First-principles data

At the r²SCAN level, a (100) film of VO2 (vanadium(IV) oxide) (approximately 11 Å thick, with Se on the outermost O sites) (remark: doubtful) shows a work function Φ of 5.19 eV.
According to optB88-vdW, W_Sc in SrScB4C4 (space group P4/m, no. 83) (substitution level 1/4) (remark: doubtful: it includes the strain energy of another functional's geometry) has a ΔE_sub of 4.93 eV.
According to WC, RhCo (10-10) (space group P63/mmc, no. 194) (slab thickness = 9.1 Å) (remark: doubtful: it includes the strain energy of another functional's geometry) has a surface formation energy of 2.44 J m-2.
At the GGA-PBEsol level, S_Br in LiCrPBr (space group P3m1, no. 156) (substitution level 1/9) shows a net spin magnetisation per cell of 26 μ_B and a largest local magnetic moment (spin contribution) of 2.901 μ_B.
At the GGA-PBE level, the (110) face of CaCl2 (calcium dichloride) (space group Fm-3m, no. 225) (slab thickness = 11.7 Å) shows an electron affinity of 1.65 eV.
According to GGA-PBE, LiSnTeSe (space group R3m, no. 160) has an electronic density of states near the Fermi level (within about 0.4 eV) of 0.347 states/eV per atom.
At the LAK level, Al5In3Ga2As10 (space group Pm) shows a mean atomic volume of 25.4 Å3/atom.
At the GGA-PBE level, ordered Hf0.5Ti0.5O2 (100) (space group I-4m2, no. 119) (slab thickness = 5.9 Å) shows an ionization potential of 6.63 eV.
According to PET-OMat-S (machine-learned potential), ordered Cd0.2Zn0.8Te0.6Se0.4 (space group Cm, no. 8) has a mean atomic volume of 28.4 Å3/atom.
At the WC level, C (space group Fd-3m) shows a mean atomic volume of 5.8 Å3/atom. In the lab, it shows a volume of 5.67 Å³/atom (323 K, diffraction).
At the MACE-MPA-0 (machine-learned potential) level, ordered Na0.5Li0.5TaO3 (space group R3, no. 146) shows a C44 of 19.73 GPa, a highest Gamma-point phonon wavenumber of the calculated cell of 791.8 1/cm, a Poisson's ratio νH in the Hill approximation of 0.281, a speed of sound (longitudinal, polycrystalline) of 4.299 km/s, an aggregate shear-wave velocity VS of 2.372 km/s and a θD from elastic constants of 338.9 K.
At the PET-OMAD-S (machine-learned potential) level, ordered HfSiSe0.5S0.5 (space group P4mm, no. 99) shows a K0 of 128 GPa.